Computed values

1. AgCu2AsTe4 (space group No. 121): SCAN+rVV10 density of states N(E) averaged over approximately E<sub>F</sub> ± 0.2 eV 0.221 states/eV per atom
2. VGe3S8 (space group Immm): DFT (r2SCAN) (remark: not the ground state; doubtful) E<sub>form</sub> -0.3 eV/atom
3. Ba<sub>4</sub>H<sub>4</sub>At<sub>3</sub>I (space group I4mm): DFT (r2SCAN) static ε<sub>r</sub> 10
4. MnCu<sub>2</sub>Al<sub>3</sub> intermetallic (space group Cmmm): hybrid DFT (HSE06) (remark: doubtful: it relaxed to a cell whose proportions differ from the given one's by over 8%) density of states N(E) averaged over approximately E<sub>F</sub> ± 0.4 eV 0.245 states/eV per atom, maximum site-projected spin moment 3.741 μB
5. indium selenide (In<sub>2</sub>Se) (space group P-3m1): DFT (PBEsol) lowest Γ-point phonon frequency excluding acoustic modes (imaginary reported as negative) 83.39 1/cm
6. SrMg2As2 (space group I4/mmm): DFT (PBEsol) (remark: doubtful: the gap is so narrow that the bands may be inverted) average electron effective mass 0.24 m₀
7. Hf<sub>2</sub>N<sub>2</sub>Se (space group P6<sub>3</sub>/mmc), (0001) biaxial strain, ε = +0.75%: r²SCAN+rVV10 calculated energy band gap 0.9 eV
8. ZrGeO<sub>4</sub> (space group I4<sub>1</sub>md): DFT-LDA calculated minimum direct energy gap 2.071 eV
9. InYScAl intermetallic (space group F-43m): hybrid DFT (HSE06) (remark: without LO-TO splitting) highest Γ-point phonon frequency 231 1/cm
10. barium strontium tantalum oxide (Ba<sub>3</sub>SrTa<sub>2</sub>O<sub>9</sub>) (space group P-3m1), (10-10) biaxial strain, ε = +2.4%: hybrid DFT (HSE06) c 7.808 Å, mass per unit volume 6.927 g cm⁻³, average nearest-neighbour interatomic distance 2.166 Å, shortest center-to-vertex distance in the Sr coordination polyhedron 2.410 Å, largest Sr–ligand distance in the first coordination shell 2.459 Å, (10-10) out-of-plane strain -1.454 %; vs measured: unstrained Ba3SrTa2O9 (P-3m1): a = 5.95, c = 7.47 Å (powder)
11. InCaCsBr<sub>2</sub>Cl<sub>4</sub> (space group C2): hybrid DFT (HSE06) calculated minimum direct energy gap 4.696 eV
12. half-Heusler SnPtZr: DFT (r2SCAN) Poisson's ratio from the Hill-averaged bulk and shear moduli 0.293, longitudinal sound speed in the polycrystalline material 4.819 km s⁻¹, shear sound speed (polycrystalline) 2.606 km s⁻¹, Debye temperature derived from elastic moduli 310.8 K
13. Ta<sub>2</sub>Co intermetallic (space group I4/mcm), (110) biaxial strain, ε = +2%: DFT (PBEsol) (remark: without LO-TO splitting) highest Γ-point phonon frequency 311 1/cm
14. Sn<sub>2</sub>GePb<sub>5</sub> (space group Cmm2): DFT (r2SCAN) calculated energy band gap 0.0 eV
15. AlBN<sub>2</sub> (space group R3m), 15 GPa: DFT (r2SCAN) average volume per atom 8 Å³/atom
16. CoAl4 (space group I4/mmm), +2.25% shear strain between [110] and [001]: DFT (r2SCAN) average nearest-neighbour interatomic distance 2.565 Å, shortest center-to-vertex distance in the Al coordination polyhedron 2.440 Å, largest Al–ligand distance in the first coordination shell 2.976 Å
17. Cd<sub>5</sub>S<sub>2</sub>Te<sub>3</sub> (space group Imm2): PET-OMat-S+D3(BJ) (machine-learned potential) lowest Γ-point phonon frequency excluding acoustic modes (imaginary reported as negative) 24.63 1/cm, isotropic average of the lattice thermal conductivity tensor at 300 K 2.476 W/m·K, mean κ<sub>lat</sub> of the monoisotopic crystal at T = 300 K 2.504 W/m·K
18. NaSbSSe (space group R3m): PET-OMAD-S (machine-learned potential) lowest Γ-point phonon frequency excluding acoustic modes (imaginary reported as negative) 69.60 1/cm
19. SnGe3S4 (space group Pm), +1.2% biaxial strain in the (001) plane: DFT (r2SCAN) calculated energy band gap 1.4 eV; vs measured: Ge0.75Sn0.25S (Pnma): band gap 1.4 eV (nanostructure, diffuse reflectance)
20. Sb3GaSeS3Te2 (space group Cm): PET-OMAD-S+D3(BJ) (machine-learned potential) (remark: doubtful: this method may have relaxed the cell to another structure than the given one) compression modulus 49 GPa
21. Sc2O2S (space group P-3m1), -4.5% uniaxial strain along [0001], other dimensions held: DSH calculated energy band gap 4.2 eV
22. AlIn<sub>4</sub>P<sub>4</sub>As (space group Imm2): PET-OMAD-S (machine-learned potential) compression modulus 64 GPa
23. KAgO2 (space group C2/m): WC average electron effective mass 0.83 m₀
24. cesium gold copper arsenide (Cs<sub>4</sub>AuCuAs<sub>2</sub>) (space group C2/m), 6 GPa: hybrid DFT (HSE06) calculated energy band gap 1.2 eV